Computed values

| Compound | Symmetry | System | Method | Remark | Result | measured |
|---|---|---|---|---|---|---|
| Na2ZrCl6 | R-3 | - | HSE06+D3 | - | computed direct gap E_g^dir 4.95 eV; ρ 2.60 g cm⁻³; energy above the convex hull of competing phases -19 meV per atom | Na2ZrCl6 (P-3m1): density 2.34 g/cm³ |
| trigonal Li4BeTeBr4 | P3m1, trigonal | - | DFT-HSE06 | - | computed direct gap E_g^dir 3.94 eV | - |
| Rb3Mg2Cl2F9 | I4/mmm | - | DFT-HSE06 | - | computed direct gap E_g^dir 5.17 eV | - |
| DyAgS2 | R-3m | - | DFT-HSE06 | 4f levels left out | computed direct gap E_g^dir 3.15 eV | - |
| PtS2Cl6 | P-1 | - | r2SCAN+D4 | - | computed direct gap E_g^dir 2.05 eV | - |
| kesterite Cu2ZnGeS4 | I-4 | - | DFT-HSE06 | - | computed direct gap E_g^dir 1.88 eV | band gap 2.11 eV (10 K, optical transmission) |
| monoclinic Cs2Ba2U2O9 | C2, monoclinic | non-spin-polarized | DFT-r2SCAN | - | computed direct gap E_g^dir 2.16 eV | - |
| trigonal SrMg2As2 | P-3m1, trigonal | - | DFT-HSE06 | - | computed direct gap E_g^dir 2.32 eV | - |
| Gd2S3 | Pnma | - | DFT-HSE06 | - | computed direct gap E_g^dir 1.56 eV; ρ 6.15 g cm⁻³ | density 6.19 g/cm³ (orthorhombic) |
| Sr3As4 | Fdd2 | - | DFT-HSE06 | - | computed direct gap E_g^dir 1.40 eV | - |
| monoclinic BeZr2N3F | P21, monoclinic | - | DFT-r2SCAN | - | computed direct gap E_g^dir 2.67 eV | - |
| witherite (BaCO3) | Pnma | - | DFT-HSE06 | - | computed direct gap E_g^dir 6.28 eV | - |
| rhombohedral CoThF6 | R-3, rhombohedral | - | r2SCAN+U | - | computed direct gap E_g^dir 4.05 eV | - |
| CeOF | P4/nmm | - | DFT-HSE06 | - | computed direct gap E_g^dir 3.93 eV | - |
| monoclinic HfIBr2 | Pm, monoclinic | - | HSEsol | - | computed direct gap E_g^dir 0.92 eV; ρ 5.44 g cm⁻³; energy above the convex hull of competing phases 2 meV per atom | - |
| monoclinic LiCuFeF6 | C2, monoclinic | - | r2SCAN+U | - | computed direct gap E_g^dir 1.11 eV | - |
| hexagonal LiSrP | P-6m2, hexagonal | - | DFT-HSE06 | - | computed direct gap E_g^dir 1.76 eV | - |
| cubic Cs2SbIBr6 | Fm-3m, cubic | - | HSEsol | - | computed direct gap E_g^dir 0.81 eV; ρ 4.06 g cm⁻³; energy above the convex hull of competing phases 89 meV per atom | - |
| orthorhombic LaSeI | Pmmn, orthorhombic | - | DFT-PBE | - | computed direct gap E_g^dir 2.63 eV | - |
| TaI5 | P63/mmc | - | DFT-HSE06 | - | computed direct gap E_g^dir 2.34 eV | - |
| monoclinic Li2AgF5 | C2/c, monoclinic | - | r2SCAN+rVV10 | - | computed direct gap E_g^dir 0.73 eV | - |
| rhombohedral LiCdI3 | R3m, rhombohedral | - | DFT-HSE06 | - | computed direct gap E_g^dir 3.01 eV | - |
| cubic RbTlSr2F6 | Fm-3m, cubic | - | r2SCAN0 | - | computed direct gap E_g^dir 7.82 eV; ρ 4.62 g cm⁻³; energy above the convex hull of competing phases 117 meV per atom | - |
| bulk Janus 3R-molybdenum sulfide selenide | - | - | DFT-HSE06 | - | computed direct gap E_g^dir 2.02 eV | - |
| tetragonal RbAuBr2 | I4/mcm, tetragonal | - | DFT-HSE06 | - | computed direct gap E_g^dir 4.30 eV | - |
| tetragonal Ag2GaBS4 | I-4, tetragonal | - | DFT-HSE06 | - | computed direct gap E_g^dir 2.95 eV | - |
| Ba2SrNb2O8 | C2/m | - | DFT-r2SCAN | - | computed direct gap E_g^dir 5.17 eV | - |
| orthorhombic Zn2NI | Pnma, orthorhombic | - | DFT-HSE06 | - | computed direct gap E_g^dir 2.90 eV; ρ 5.62 g cm⁻³; energy above the convex hull of competing phases -22 meV per atom | - |
| tetragonal TaNS | P4/nmm, tetragonal | - | DFT-r2SCAN | - | computed direct gap E_g^dir 0.42 eV | - |
| orthorhombic CsY2CuSe4 | Cmcm, orthorhombic | - | DFT-HSE06 | - | computed direct gap E_g^dir 1.92 eV | - |
| RaNiMn2O6 | Cm | - | r2SCAN+U | - | computed direct gap E_g^dir 2.67 eV | - |
| Be2BCN | P63/mmc | - | DFT-HSE06 | - | computed direct gap E_g^dir 4.12 eV; ρ 2.69 g cm⁻³ | - |